Simulation summary

NiAg (R-3m) by DFT-PBEsol => D<sub>calc</sub> 10.21 g/cm3, mean nearest-neighbour distance 2.661 Å, unit cell dimension a 2.691 Å, c-axis lattice parameter 12.96 Å, average distance from the Ag site to its 12 nearest neighbors 2.676 Å
BaAl<sub>2</sub>HfO<sub>6</sub> (No. 155) by DFT-r2SCAN => D<sub>calc</sub> 7.153 g/cm3, mean nearest-neighbour distance 1.993 Å, unit cell dimension a 5.339 Å, c-axis lattice parameter 13.14 Å, average distance from the Hf site to its 3 nearest neighbors 2.053 Å
Ga<sub>6</sub>N<sub>5</sub>P (No. 187) by PBE+D3(BJ) => D<sub>calc</sub> 4.276 g/cm3, mean nearest-neighbour distance 1.937 Å, unit cell dimension a 3.355 Å, average distance from the Ga site to its 3 nearest neighbors 1.937 Å
SrTiO<sub>3</sub> (No. 99) by DFT-PBEsol => D<sub>calc</sub> 5.180 g/cm3, mean nearest-neighbour distance 2.073 Å, unit cell dimension a 3.885 Å, c-axis lattice parameter 3.897 Å, average distance from the Sr site to its 8 nearest neighbors 2.728 Å; vs measured: SrTiO3 (Pm-3m): density = 5.1 g/cm³ (synthetic, specific gravity)
GeC<sub>5</sub>Si<sub>2</sub> (No. 8) by DFT-r2SCAN => D<sub>calc</sub> 4.128 g/cm3, mean nearest-neighbour distance 1.745 Å, unit cell dimension a 9.864 Å, unit-cell edge length b 2.990 Å, c-axis lattice parameter 5.222 Å, lattice parameter β (conventional cell) 99.39 °
TaNb<sub>3</sub>S<sub>8</sub> (No. 156) by PBE+D3(BJ) => D<sub>calc</sub> 5.426 g/cm3, mean nearest-neighbour distance 2.464 Å, unit cell dimension a 3.300 Å, c-axis lattice parameter 23.24 Å, average distance from the S site to its 3 nearest neighbors 2.465 Å
Pb<sub>2</sub>TiZrO<sub>6</sub> (No. 123) by DFT-r2SCAN => D<sub>calc</sub> 8.067 g/cm3, mean nearest-neighbour distance 2.149 Å, unit cell dimension a 4.072 Å, c-axis lattice parameter 8.061 Å, average distance from the Zr site to its 6 nearest neighbors 2.064 Å
In<sub>3</sub>Hg<sub>5</sub>O<sub>4</sub> (No. 12), at a pressure of 5 GPa by DFT-PBE => D<sub>calc</sub> 10.50 g/cm3, mean nearest-neighbour distance 2.226 Å, average distance from the Hg site to its 2 nearest neighbors 2.374 Å
Pb2HgSe3 (Immm) by DFT-PBE => D<sub>calc</sub> 8.385 g/cm3, mean nearest-neighbour distance 2.962 Å, unit cell dimension a 4.286 Å, unit-cell edge length b 6.177 Å, c-axis lattice parameter 12.74 Å, average distance from the Se site to its 6 nearest neighbors 3.043 Å
BaCo<sub>2</sub>PAs (No. 107) by DFT-PBEsol => D<sub>calc</sub> 6.631 g/cm3, mean nearest-neighbour distance 2.430 Å, unit cell dimension a 3.788 Å, c-axis lattice parameter 12.60 Å, average distance from the Co site to its 4 nearest neighbors 2.245 Å
Cr3Si-type Nb<sub>3</sub>Al by DFT-r2SCAN => D<sub>calc</sub> 7.305 g/cm3, mean nearest-neighbour distance 2.666 Å, unit cell dimension a 5.180 Å, average distance from the Al site to its 12 nearest neighbors 2.896 Å; vs measured: density = 7.2 g/cm³, a = 5.187 Å (A15, pressed powder fired in helium)
PtNiCuAl<sub>3</sub> (No. 156) by DFT-PBEsol => D<sub>calc</sub> 8.479 g/cm3, mean nearest-neighbour distance 2.520 Å, unit cell dimension a 4.183 Å, c-axis lattice parameter 5.147 Å, average distance from the Pt site to its 14 nearest neighbors 2.747 Å
CaSrSn<sub>2</sub>O<sub>6</sub> (No. 25) by DFT-PBE => D<sub>calc</sub> 5.546 g/cm3, mean nearest-neighbour distance 2.156 Å, unit cell dimension a 4.090 Å, unit-cell edge length b 8.170 Å, c-axis lattice parameter 4.132 Å, average distance from the Sn site to its 6 nearest neighbors 2.057 Å
ScBiO3 (P63/mmc) by DFT-PBE => D<sub>calc</sub> 6.426 g/cm3, mean nearest-neighbour distance 2.250 Å, unit cell dimension a 3.719 Å, c-axis lattice parameter 13.02 Å, average distance from the Bi site to its 5 nearest neighbors 2.241 Å
Ru2CoIrSi8 (R-3m) by DFT-PBE => D<sub>calc</sub> 6.395 g/cm3, mean nearest-neighbour distance 2.398 Å, unit cell dimension a 3.856 Å, c-axis lattice parameter 41.01 Å, average distance from the Ir site to its 8 nearest neighbors 2.478 Å
ZrCrCu<sub>6</sub> (No. 25) by DFT-PBE => D<sub>calc</sub> 7.943 g/cm3, mean nearest-neighbour distance 2.566 Å, unit cell dimension a 4.357 Å, unit-cell edge length b 5.491 Å, c-axis lattice parameter 4.584 Å, average distance from the Cr site to its 12 nearest neighbors 2.663 Å
LaCeAl2Sn2 (No. 187) by DFT-PBEsol => D<sub>calc</sub> 6.294 g/cm3, mean nearest-neighbour distance 2.855 Å, unit cell dimension a 4.548 Å, c-axis lattice parameter 16.80 Å, average distance from the Al site to its 3 nearest neighbors 2.629 Å
LaPb3 (Pm-3m) by DFT-PBEsol => D<sub>calc</sub> 10.90 g/cm3, mean nearest-neighbour distance 3.447 Å, unit cell dimension a 4.874 Å, average distance from the Pb site to its 12 nearest neighbors 3.447 Å; vs measured: a = 4.902 Å (L1_2)
CrS<sub>2</sub> (No. 227), relaxed from Fd-3m by rev-vdW-DF2 => D<sub>calc</sub> 3.726 g/cm3, mean nearest-neighbour distance 2.339 Å, unit cell dimension a 9.390 Å, shortest distance between chromium and a neighbouring atom 2.339 Å
GeSi<sub>7</sub> (No. 215), (001) in-plane biaxial strain of -0.75% by DFT-PBEsol => D<sub>calc</sub> 2.775 g/cm3, mean nearest-neighbour distance 2.352 Å, shortest bond length from Ge to its first coordination sphere 2.381 Å, maximum first-shell bond length around germanium 2.381 Å, strain component in the direction normal to (001) 0.600 %
MnAuCoNi5 (Pmmm) by DFT-PBEsol => D<sub>calc</sub> 10.95 g/cm3, mean nearest-neighbour distance 2.481 Å, unit cell dimension a 3.550 Å, unit-cell edge length b 5.053 Å, c-axis lattice parameter 5.107 Å, average distance from the Au site to its 12 nearest neighbors 2.559 Å
CoCu (Imma) by DFT-PBEsol => D<sub>calc</sub> 9.281 g/cm3, mean nearest-neighbour distance 2.485 Å, unit cell dimension a 5.001 Å, unit-cell edge length b 6.963 Å, c-axis lattice parameter 5.035 Å
Sr<sub>2</sub>TiPbO<sub>6</sub> (No. 38) by DFT-r2SCAN => D<sub>calc</sub> 6.300 g/cm3, mean nearest-neighbour distance 2.076 Å, unit cell dimension a 8.051 Å, unit-cell edge length b 5.828 Å, c-axis lattice parameter 5.913 Å, average distance from the Sr site to its 11 nearest neighbors 2.883 Å
PbGe<sub>5</sub> (No. 156) by DFT-PBE => D<sub>calc</sub> 5.859 g/cm3, mean nearest-neighbour distance 2.541 Å, unit cell dimension a 4.214 Å, c-axis lattice parameter 10.51 Å, average distance from the Pb site to its 4 nearest neighbors 2.714 Å
Ta<sub>3</sub>Ti<sub>2</sub>C<sub>5</sub> (No. 12) by DFT-r2SCAN => D<sub>calc</sub> 10.76 g/cm3, mean nearest-neighbour distance 2.186 Å, unit cell dimension a 9.871 Å, unit-cell edge length b 4.424 Å, c-axis lattice parameter 6.980 Å, lattice parameter β (conventional cell) 135.0 °
Cu2TeBr2 (Pmmm) by rev-vdW-DF2 => D<sub>calc</sub> 4.639 g/cm3, mean nearest-neighbour distance 2.403 Å, unit cell dimension a 3.766 Å, unit-cell edge length b 4.223 Å, c-axis lattice parameter 9.330 Å, average distance from the Te site to its 4 nearest neighbors 2.552 Å
TiVO<sub>3</sub> (No. 161) by DFT (LDA) (remark: not the ground state) => D<sub>calc</sub> 5.117 g/cm3, mean nearest-neighbour distance 1.949 Å, unit cell dimension a 4.876 Å, c-axis lattice parameter 13.88 Å, average distance from the V site to its 6 nearest neighbors 1.975 Å
GaAl<sub>3</sub>N<sub>4</sub> (No. 215), (001) in-plane biaxial strain of -3% by DFT-PBEsol => D<sub>calc</sub> 4.135 g/cm3, mean nearest-neighbour distance 1.884 Å, shortest bond length from Al to its first coordination sphere 1.877 Å, maximum first-shell bond length around aluminum 1.878 Å, strain component in the direction normal to (001) 3.093 %
MnFe<sub>2</sub>Pt<sub>4</sub>Ni<sub>5</sub> (No. 47) by DFT-PBEsol => D<sub>calc</sub> 13.80 g/cm3, mean nearest-neighbour distance 2.551 Å, unit cell dimension a 3.649 Å, unit-cell edge length b 3.699 Å, c-axis lattice parameter 11.06 Å, average distance from the Pt site to its 12 nearest neighbors 2.617 Å
Hg4ZnSe5 (I-4m2) by DFT-PBE => D<sub>calc</sub> 7.166 g/cm3, mean nearest-neighbour distance 2.652 Å, unit cell dimension a 4.344 Å, c-axis lattice parameter 31.02 Å, average distance from the Se site to its 4 nearest neighbors 2.671 Å
Co (Fm-3m) by DFT-PBE (remark: doubtful) => D<sub>calc</sub> 9.540 g/cm3, mean nearest-neighbour distance 2.439 Å, unit cell dimension a 3.449 Å, average distance from the Co site to its 12 nearest neighbors 2.439 Å; vs measured: density = 8.8 g/cm³ (fcc, 298 K), a = 3.54 Å
S (No. 12) by DFT-PBE => D<sub>calc</sub> 2.682 g/cm3, mean nearest-neighbour distance 2.278 Å, unit-cell edge length b 3.580 Å, lattice parameter β (conventional cell) 101.8 °; vs measured: S (S8 molecular solid, Fddd): density = 2.07 g/cm³ (298 K)